{"formula": "Sc4S3", "sg": "Cmmm", "xc": "DFT (r2SCAN)", "E_f [eV per atom]": -1.8}
{"formula": "CoPt4Ni2Cu", "sg": "P4mm", "xc": "DFT (r2SCAN)", "electronic DOS in a window of about ±0.2 eV centered on the Fermi energy [states/eV per atom]": 0.827, "degree of spin polarisation around EF [%]": -59.17, "Hill shear modulus [GPa]": 94.43, "modulus of elasticity (Hill average) [GPa]": 248.6, "elastic modulus C11 [GPa]": 386.5, "elastic modulus C12 [GPa]": 129.8}
{"formula": "Au3Cu7", "sg": "C2/m", "xc": "HISS", "calculated bandgap [eV]": 0.0}
{"formula": "LaPS", "sg": "Pnma", "case": "+3% uniaxial strain along [100]", "xc": "hybrid DFT (HSE06)", "calculated minimum direct band gap [eV]": 1.253, "energy relative to the unstrained structure [meV/atom]": 7.632, "uniaxial tensile stress (negative in compression) [GPa]": 3.490}
{"formula": "MgFePdPt", "sg": "Pmm2", "xc": "DFT (r2SCAN)", "total magnetic moment per atom [μB per atom]": 0.9}
{"formula": "Zr2PdS6", "sg": "P-1", "xc": "DFT (LDA)", "remark": "doubtful", "effective mass of electrons [m0]": 0.40}
{"formula": "Zr8Rh", "sg": "I4/mmm", "case": "lattice fixed to that of Nb8Rh", "xc": "PBEsol+DMFT", "largest local d moment surviving at long times in the paramagnet [μ_B]": 0.039, "largest instantaneous d-shell magnetic moment [μ_B]": 1.223, "quasi-particle mass in units of the bare band mass": 1.005}
{"formula": "ScZrNO2", "sg": "I212121", "xc": "hybrid DFT (HSE06)", "calculated bandgap [eV]": 3.4}
{"formula": "Sn2CdS3", "sg": "Cmmm", "case": "chemically ordered, Amm2", "xc": "rVV10", "remark": "doubtful: it includes the strain energy of another functional's geometry", "total energy with respect to the I4/mmm-ordered phase [meV/atom]": 7.209}
{"formula": "CaZrN2", "sg": "Imma", "xc": "r2SCAN+SOC", "remark": "doubtful: it includes the strain energy of another functional's geometry", "total energy with respect to the R-3m-ordered phase [meV/atom]": 139.8}
{"formula": "RbYIn2Br6", "sg": "R3", "case": "under biaxial strain of -1.6% in the (10-10) plane", "xc": "revPBE0", "calculated bandgap [eV]": 4.9}
{"formula": "beta-mercury sulfide", "case": "uniaxial strain ε = -1.2% along [111]", "expt.": "unstrained HgS (F-43m): volume 25.05 Å³/atom (diffraction)", "xc": "DFT (r2SCAN)", "cell volume per atom [A^3/atom]": 26}
{"formula": "Ti3Cu4", "sg": "I4/mmm", "expt.": "formation enthalpy -68 kJ/mol (calorimetry)", "xc": "SevenNet-l3i5 (machine-learned potential)", "E_f [eV per atom]": -0.1}
{"formula": "Sr2Ti2P2OF2", "sg": "I4/mmm", "xc": "TPSS", "remark": "doubtful: it includes the strain energy of another functional's geometry", "E_f [eV per atom]": -2.5}
{"formula": "Pb4SbAsBr2", "sg": "I-4m2", "xc": "SOGGA", "lowest zone-centre optic mode frequency (negative when imaginary) [cm⁻¹]": 18.33}
{"formula": "BaPtSi3", "sg": "I4mm", "case": "under biaxial strain of -1.5% in the (001) plane", "xc": "revTPSS", "cell volume per atom [A^3/atom]": 19}
{"formula": "NbRu8", "sg": "I4/mmm", "xc": "mBEEF", "electronic DOS in a window of about ±0.2 eV centered on the Fermi energy [states/eV per atom]": 1.097}
{"formula": "TiCr2", "sg": "Fd-3m", "expt.": "TiCr2 (P63/mmc): volume 14.05 Å³/atom (diffraction)", "xc": "DFT (r2SCAN)", "cell volume per atom [A^3/atom]": 13}
{"formula": "PdNi2Cu2In", "sg": "P3m1", "xc": "PBEsol+SOC", "electronic DOS in a window of about ±0.2 eV centered on the Fermi energy [states/eV per atom]": 0.591}
{"formula": "Cu2NiSn", "sg": "R3m", "case": "under 10 GPa pressure", "expt.": "Cu2NiSn (Fm-3m) at ambient pressure: volume 13.26 Å³/atom (diffraction)", "xc": "hybrid DFT (HSE06)", "cell volume per atom [A^3/atom]": 13}
{"formula": "cadmium diarsenide", "sg": "I4122", "case": "under biaxial strain of +0.8% in the (100) plane", "expt.": "unstrained CdAs2 (I4122): band gap 1.0 eV (approximate value, crystalline)", "xc": "HSEsol", "calculated bandgap [eV]": 0.8}
{"formula": "RbAgC2N2", "sg": "R-3m", "xc": "hybrid DFT (HSE06)", "calculated bandgap [eV]": 5.0}
{"formula": "LaPd2", "sg": "Fd-3m", "xc": "PBEsol+DMFT", "largest local d moment surviving at long times in the paramagnet [μ_B]": 0.013, "largest instantaneous d-shell magnetic moment [μ_B]": 0.722, "quasi-particle mass in units of the bare band mass": 1.015}
{"formula": "InGa4AlAs6", "sg": "Pmm2", "xc": "HSEsol", "calculated minimum direct band gap [eV]": 1.190, "median energy of optical excitations [eV]": 4.636}